We ran r²SCAN on Si4S7O (space group P1) and found that its E_f is -0.95 eV per atom.

We ran PET-OMat-S (machine-learned potential) on ScPt6In (space group #123) (remark: without LO-TO splitting) and found that its maximum zone-center phonon frequency (no LO-TO splitting) is 238 cm-1.

When TiPd2 (space group #139) (-2% strain applied along the [001] axis) is calculated with HSE, the electronic density of states near the Fermi level (within about 0.2 eV) is 0.472 states/eV per atom, the average Fermi velocity is 3.888 10⁵ m/s, the strain energy per atom is 2.570 meV atom⁻¹ and the uniaxial stress (tension positive) is -2.705 GPa.

When Hg3Sn2Se2Te3 (space group #160) is calculated with MACE-MPA-0 (machine-learned potential), the V/N is 28.6 Å³/atom.

When BaIr2P2 (space group #139) (with the lattice vectors of BaIr2As2) is calculated with WC, the electronic density of states near the Fermi level (within about 0.2 eV) is 0.580 states/eV per atom.

We ran HSE12s on LaAgNiZn (space group #160) and found that its c13 is 50.30 GPa, its c33 is 96.32 GPa, its c44 is 20.46 GPa, its Voigt-Reuss-Hill Poisson ratio ν_VRH is 0.353, its vL (polycrystal) is 3.683 km s⁻¹ and its isotropic aggregate VS is 1.754 km s⁻¹.

We ran r²SCAN on Ba3Mg2 (space group #164) and found that its ρλ figure of merit for c-axis transport is 23.57 10⁻¹⁶ Ω m².

Measurements on Ca4Bi2O (I4/mmm) find a = 4.719 Å. We ran r²SCAN on anti-Ruddlesden–Popper Ca4Bi2O and found that its density is 5.330 g cm⁻³, its ⟨dNN⟩ is 2.711 angstrom, its a-axis length is 4.736 angstrom, its length of lattice vector c is 16.51 angstrom and its mean first-shell distance at the Ca site is 3.062 angstrom.

We ran DFT-LDA on Ga2AlAsSb2 (space group #156) (+0.75% strain applied along the [0001] axis) and found that its V/N is 26.4 Å³/atom.

We ran r²SCAN on CsAgF5 (space group #12) (with the lattice vectors of FrAgF5) and found that its calculated bandgap is 0.00 eV.

We ran GGA-PBEsol on Na2ZrF6 (space group P-31m) and found that its static k value is 6.3.

We ran optB86b-vdW on Cr2MoIr6Zn3 (space group #65) and found that its electronic density of states near the Fermi level (within about 0.4 eV) is 0.634 states/eV per atom.

When Sr2Ca4Te3Se3 (space group #12) is calculated with MS0, the V/N is 31.5 Å³/atom.

When CdHfO3 (cadmium hafnate) (space group #148) (+2.4% equibiaxial strain in (10-10), other strain components zero) is calculated with r²SCAN, the calculated bandgap is 3.27 eV.

As measured, TaB2 (P6/mmm) has a volume of 8.98 Å³/atom (diffraction). When TaB2 (space group Pmmn) is calculated with MACE-MPA-0 (machine-learned potential), the V/N is 10.3 Å³/atom.

We ran r²SCAN on AgGaGeO4 (space group #82) (remark: doubtful: two programs disagree under PBEsol) and found that its lattice thermal conductivity κ⊥ (normal to c) at 300 K is 2.513 W/m-K.

We ran SevenNet-l3i5 (machine-learned potential) on V4Cr (space group I4/m) and found that its lowest optical phonon frequency at Γ (imaginary shown as negative) is 122.6 cm-1.

We ran r2SCAN+SOC on Ta2Nb4Mo5W (space group #139) and found that its E_f is -0.14 eV per atom.

We ran r²SCAN on CdSnAsSb (space group R3m) and found that its V/N is 31.7 Å³/atom.

We ran PET-OMAD-S (machine-learned potential) on KNa2P (space group #59) ((001) in-plane biaxial strain of +0.75%) and found that its strain energy per atom is 0.317 meV atom⁻¹ and its average in-plane stress (tensile positive) is 0.246 GPa.

When infinite-layer SrCuO2 (space group #123) (+1.5% strain applied along the [100] axis) is calculated with r²SCAN, the electronic density of states near the Fermi level (within about 0.2 eV) is 0.176 states/eV per atom, the average Fermi velocity is 6.865 10⁵ m/s, the strain energy per atom is 1.838 meV atom⁻¹ and the uniaxial stress (tension positive) is 2.925 GPa.

We ran GGA-PBEsol on rhombohedral Ca3SiO5 (space group R3m) (remark: without LO-TO splitting) and found that its maximum zone-center phonon frequency (no LO-TO splitting) is 945 cm-1.

We ran vdW-DF3-opt2 on PbCl2F (space group #139) (remark: doubtful: it includes the strain energy of another functional's geometry) and found that its ΔE_mix vs. Fm-3m PbF3 and Fm-3m PbCl3 is -11.60 meV atom⁻¹.

When CsVOBr3Cl (space group #1) is calculated with r²SCAN, the E_f is -1.70 eV per atom.